With DFT (LDA), we obtain for ordered Sn$_{0.25}$Ge$_{0.75}$ (space group P-3m1) (biaxial ε$_{∥}$ = -1.6%, (0001) plane) (remark: without LO-TO splitting) a highest zone-center phonon frequency of 283 cm⁻¹.
Calculations on Sc4InN5 (space group R-3m) (+1% biaxial strain in the (0001) plane) with DFT (r2SCAN) yield a lattice constant a of 3.250 Å, a lattice constant c of 38.98 Å, a density of 5.094 g/cm³, a mean distance to the nearest neighbour of 2.273 Å, a shortest distance from In to its first shell of neighbours of 2.322 Å and a longest distance from In to its first shell of neighbours of 2.322 Å.
Calculations on Mg3Zn2S5 (space group I4/mmm) with DFT (PBEsol) yield a formation energy of -1.10 eV per atom.
Calculations on Co$_{2}$K$_{3}$Cl$_{7}$ (space group I4/mmm) with PET-OMat-S (machine-learned potential) yield an elastic constant C44 of 8.87 GPa, a Poisson's ratio (Hill average) of 0.314, a longitudinal speed of sound in a polycrystal of 3.980 km/s, a transverse speed of sound in a polycrystal of 2.074 km/s and an elastic Debye temperature of 234.6 K.
Calculations on SnSi2O6 (space group C2) (-0.75% biaxial strain in the (001) plane) with PET-OMAD-S (machine-learned potential) yield an energy relative to the unstrained cell of 0.317 meV/atom and a mean in-plane stress, positive in tension of -0.452 GPa.
With DFT (PBE), we obtain for TiHfBa$_{2}$O$_{6}$ (space group Fm-3m) a calculated smallest direct gap of 2.510 eV.
With DFT (PBEsol), we obtain for beta-Zr$_{2}$N$_{2}$S (remark: without LO-TO splitting) a highest zone-center phonon frequency of 630 cm⁻¹.
With RPBE+D3, we obtain for AuInSb$_{2}$ (space group P3m1) (remark: doubtful: it includes the strain energy of another functional's geometry) a formation energy of 0.15 eV per atom.
Calculations on YSc$_{5}$N$_{6}$ (space group C2/m) with PET-MAD-S 1.6+D3(BJ) (machine-learned potential) yield a lowest optical phonon at the zone centre (negative if imaginary) of 165.0 cm⁻¹.
Calculations on WO3 (space group Cmcm) with DFT (PBEsol) yield a lattice constant a of 5.450 Å, a lattice constant b of 5.464 Å, a lattice constant c of 7.506 Å, a density of 6.889 g/cm³ and a mean distance to the nearest neighbour of 1.821 Å. When WO3 (P21/c) is measured, the density is 7.16 g/cm³.
Calculations on Cr$_{3}$Si (trichromium silicide) (space group Pm-3n) ([110], [001] shear strain component = +6.75%) with DFT (LDA) yield a density of states within about 0.2 eV of the Fermi level of 0.683 states/eV per atom.
With DFT (r2SCAN), we obtain for orthorhombic Ba4AuMnO6 (space group No. 63) a net magnetic moment of 0.33 μB per atom.
With DFT (PBE), we obtain for Hf2Zr2NbN5 (space group I4/mmm) (+2% biaxial strain in the (110) plane) a density of states within about 0.2 eV of the Fermi level of 0.321 states/eV per atom and a mean in-plane stress, positive in tension of 11.12 GPa.
Calculations on Al4S3Se3 (space group P2/m) with DFT (r2SCAN) (remark: doubtful: it includes the strain energy of another functional's geometry) yield a formation energy of -1.03 eV per atom.
Calculations on zinc-blende ZnS (space group F-43m) (uniaxially strained by +2% along [111], zero transverse strain) with DFT (PBEsol) yield a static dielectric constant of 9.2. In the lab, unstrained ZnS (F-43m) shows a static permittivity of 8.9 (300 K, oscillator fit to infrared reflectivity).
Calculations on Ta$_{2}$HfV$_{2}$C$_{5}$ (space group Immm) (biaxial ε$_{∥}$ = -0.8%, (010) plane) with DFT (r2SCAN) yield a longest distance from Ta to its first shell of neighbours of 2.248 Å and a strain normal to the (010) plane of 0.317 %.
With LAK, we obtain for ordered In$_{0.6}$Al$_{0.4}$Sb (space group I-4m2) a hole mass (harmonic mean over directions) of 0.091 m_e.
With hybrid DFT (HSE06), we obtain for LaCN$_{2}$Cl (space group P2$_{1}$/m) a calculated band gap of 4.75 eV.
With rigid-ion Morse (force field), we obtain for MgO (magnesium monoxide) (biaxial ε$_{∥}$ = +2.4%, (111) plane) a volume of 9.8 Å³ per atom. Experimentally, unstrained MgO (Fm-3m) has a volume of 9.35 Å³/atom (300 K, diffraction).
Calculations on Nb$_{4}$TiC$_{2}$N$_{3}$ (space group R3m) with PET-MAD-S 1.6 (machine-learned potential) (remark: without LO-TO splitting) yield a highest zone-center phonon frequency of 609 cm⁻¹.
With MACE-MPA-0 (machine-learned potential), we obtain for Cu$_{5}$Gd (space group P6/mmm) (biaxial ε$_{∥}$ = -1%, (0001) plane) a mean in-plane stress, positive in tension of -1.862 GPa.
Calculations on L12 GaFe$_{3}$ (space group Pm-3m) (nonmagnetic calculation) with DFT (r2SCAN) yield a volume of 11.1 Å³ per atom. In experiments on GaFe3 (Pm-3m), the volume is 12.67 Å³/atom (diffraction).
Calculations on RuCo2Cu (space group Cm) (+3% biaxial strain in the (100) plane) with DFT (PBEsol) yield a density of states within about 0.2 eV of the Fermi level of 1.356 states/eV per atom, a mean Fermi velocity of 2.145 10⁵ m/s, a spin polarisation near the Fermi level of -32.76 % and a largest spin moment on one atom of 1.681 μB.
With BLYP, we obtain for MgZnIn4O8 (space group F-43m) (remark: doubtful: it includes the strain energy of another functional's geometry) a formation energy of -1.80 eV per atom.